At the DFT (PBEsol) level, ilmenite-type potassium metaantimonate shows a mean atomic volume of 15.5 Å3/atom. In the lab, KSbO3 (R-3) shows a volume of 15.11 Å³/atom (diffraction).
According to HSE06@PBE, Mg₂AsI (R3m, no. 160) (+3% strain along the [112̄0] axis, no transverse cell relaxation) has a calculated lowest direct band-gap energy E_dir of 1.376 eV.
According to DFT (PBE), a sheet of PbO (-2.4% uniaxial strain in its plane, at right angles to a shortest lattice vector) has a harmonic mean of the directional hole effective masses of 1.786 mₑ, a strain-induced change in total energy of 1.163 meV/atom and a σ2D (uniaxial, tensile positive) of -0.322 N/m.
According to DFT (PBEsol), Pd₆Si₂Ge (P6̄, no. 174) has a heat of formation of -0.72 eV/atom.
According to r2SCAN meta-GGA, MnV (P-6m2) has a calculated band-gap energy of 0.00 eV.
According to DFT (PBEsol), Pb₃Si₃C₄Ge₂ (P3m1, no. 156) (P = 20 GPa) has a D(E) averaged from about 0.4 eV below to about 0.4 eV above EF of 0.166 states/eV per atom.
According to DFT (PBEsol), yttrium orthoaluminate (R32, no. 155) has an electron effective mass of 0.48 mₑ.
At the revPBE+D3(BJ) level, Ag₃Cl₂Br (P6̄m2, no. 187) (in the Na₃Cl₂Br lattice) shows a calculated band-gap energy of 0.80 eV.
According to HSE06 hybrid DFT, a freestanding sheet of ordered Hf₀.₅Zr₀.₅Se₂ (uniaxially strained by -3% along a shortest lattice vector) has an electron affinity χ of 4.97 eV.
At the DFT (PBEsol) level, CuPb₂TeO₆ (I4/m, no. 87) (+2% (001) biaxial strain) (remark: doubtful: the gap is so narrow that the bands may be inverted) shows an electron effective mass of 1.17 mₑ.
According to PET-MAD-S 1.6+D3(BJ) (machine-learned potential), ordered In₀.₇₅Ga₀.₂₅Te (Pm, no. 6) has a mean atomic volume of 33.9 Å3/atom.
According to MACE-MPA-0 (machine-learned potential), V₂ZrH₄ (I4₁/a, no. 88) (+1.2% (110) biaxial strain) has a mean atomic volume of 8.6 Å3/atom.